Calculated properties

AM05 gives NbNiPdTa (P4mm) a volume of 15.1 Å3/atom. SCAN predicts that SnTe3 (P4/mmm) (remark: doubtful: the k-mesh, or the interpolation on it, may be too coarse) has a density of states N(E) averaged over approximately E_F ± 0.2 eV of 0.459 states/eV per atom and a Fermi-surface average of v_F of 10.51 10⁵ m/s. vdW-DF-C09 predicts that Ba3In2O6 (I4/mmm) ((110) plane strained biaxially by +1%) has a calculated lowest direct band-gap energy E_dir of 1.298 eV. PBEsol+SOC gives Ba4Ge4MnZn3 (I-42m) a net magnetic moment μ of 0.37 μB per atom. AM05 gives Mg4Se5Zn (R3m) a volume of 25.6 Å3/atom. MACE-MPA-0+D3(BJ) (machine-learned potential) gives sodium antimonite (C2/c) (remark: doubtful: it relaxed to a cell whose proportions differ from the given one's by over 8%) a lowest optical phonon frequency at Γ (imaginary shown as negative) of 87.51 cm^-1. r2SCAN meta-GGA predicts that Ba2GeSn (Amm2) has an a of 4.514 angstrom, a unit-cell parameter b of 5.254 angstrom, a lattice parameter c of 12.34 angstrom, a crystallographic density D_x of 5.287 g/cm³ and a mean nearest-neighbour distance of 3.193 angstrom. r2SCAN meta-GGA predicts that In4N3P (P-43m) has a ΔH_f of -0.02 eV atom⁻¹. GGA-PBEsol gives KNbS2 (P-6m2) a θ_D from the mean sound velocity of 421.4 K. DFT-LDA predicts that AuHfTi (P-3m1) (in the TiNbAu lattice) has a density of states N(E) averaged over approximately E_F ± 0.2 eV of 1.005 states/eV per atom. r2SCAN meta-GGA gives NaO2PPtS2 (Ima2) (remark: doubtful) a hole effective mass (harmonic mean over directions) of 2.776 m0. r2SCAN meta-GGA predicts that VPd (P4/nmm) (on the lattice of TaPd) has a mean nearest-neighbour distance of 2.680 angstrom and an average of the 14 shortest interatomic distances from the V site of 2.936 angstrom. r2SCAN meta-GGA predicts that FrAgCu2TeSe (C2/m) (2 + 2 superlattice) has a crystallographic density D_x of 5.303 g/cm³, a mean nearest-neighbour distance of 2.638 angstrom, an a of 9.996 angstrom, a unit-cell parameter b of 5.338 angstrom, a lattice parameter c of 15.60 angstrom and a conventional unit cell angle β of 91.00 °. OFR2 gives BiIn6SbTe4 (C2/m) (remark: doubtful: it includes the strain energy of another functional's geometry) a ΔH_f of -0.26 eV atom⁻¹. HSE06 hybrid DFT gives In2LuN4Sc (P2/m) a calculated energy band gap of 2.82 eV. r2SCAN meta-GGA predicts that PdIn (Pm-3m) has a volume of 17.5 Å3/atom. r2SCAN meta-GGA predicts that MgSeTeZn (R3m) (remark: doubtful) has a lattice thermal conductivity κ_L along c at 300 K of 11.15 W/(m·K). r2SCAN meta-GGA predicts that HfSe4Ti (Pmn21) (remark: doubtful) has an average electron effective mass of 0.61 m0. r2SCAN meta-GGA predicts that CsIrSe2 (P-3m1) has a ΔH_f of -0.72 eV atom⁻¹. HISS predicts that BSb (P42/mnm) has a lowest optical phonon frequency at Γ (imaginary shown as negative) of 40.72 cm^-1. r2SCAN meta-GGA predicts that Ba2CaTe3 (P-3m1) has a ΔH_f of -2.03 eV atom⁻¹. GGA-PBEsol gives CMgNiRh2 (P4/mmm) (biaxially strained by -2.4% in the (110) plane, cell otherwise fixed) a density of states N(E) averaged over approximately E_F ± 0.2 eV of 0.251 states/eV per atom, an elastic strain energy of 22.66 meV/atom and a ⟨σ_∥⟩ (tension positive) of -13.21 GPa. TASK gives Sc5InN6 (Pmmm) a hole effective mass (harmonic mean over directions) of 0.428 m0. PET-MAD-S 1.6 (machine-learned potential) gives Si2Te3S (C2) a volume of 31.3 Å3/atom. AM05 predicts that AlBiCd2O6 (R3) has a hole effective mass (harmonic mean over directions) of 1.920 m0. r2SCAN meta-GGA predicts that Cl2F2KRb (Cmcm) has an average electron effective mass of 1.72 m0. Stillinger-Weber (force field) predicts that Cd2STe (P-4m2) (+1.2% [100] uniaxial strain) has an elastic strain energy of 0.801 meV/atom and an applied uniaxial stress (σ > 0 for tension) of 0.742 GPa. MN15-L predicts that Ag2S2Sr (I4/mmm) has an average electron effective mass of 0.23 m0. r2SCAN meta-GGA predicts that Ge2HfO8Ti (Imm2) has a crystallographic density D_x of 6.628 g/cm³, a mean nearest-neighbour distance of 1.903 angstrom, an a of 6.393 angstrom, a unit-cell parameter b of 6.498 angstrom, a lattice parameter c of 6.025 angstrom and an average of the 6 shortest interatomic distances from the Ge site of 1.917 angstrom. PET-OMAD-S (machine-learned potential) gives CHfInV (P-3m1) a lowest optical phonon frequency at Γ (imaginary shown as negative) of 58.53 cm^-1. PBE0 gives BaSe3 (P4/mbm) a calculated lowest direct band-gap energy E_dir of 2.401 eV. As measured, BaSe3 (P-421m) has a smallest direct gap of 1.7 eV (powder, optical absorption edge). PET-MAD-S 1.6 (machine-learned potential) predicts that GeNbSiV (Pmm2) has a bulk modulus B of 149 GPa.